Computed values

Within HSE06, the (110) facet of KNa2Sb [#225] (10.9 Å slab) (remark: doubtful: it includes the strain energy of another functional's geometry) is found to have a surface energy of 0.37 J/m².
As measured, PuH2 (Fm-3m) has a = 5.359 Å. PuH2 [Fm-3m] was studied in PBEsol (remark: not the ground state), where its a equals 5.246 angstrom.